Simulation summary

half-Heusler PtSbY by B3LYP => length of lattice vector a 6.665 Å; vs measured: a = 6.516 Å (diffraction)
Ni2TiSn (space group Fm-3m) by BEEF-vdW => net magnetic moment μ 0.0 Bohr magnetons per atom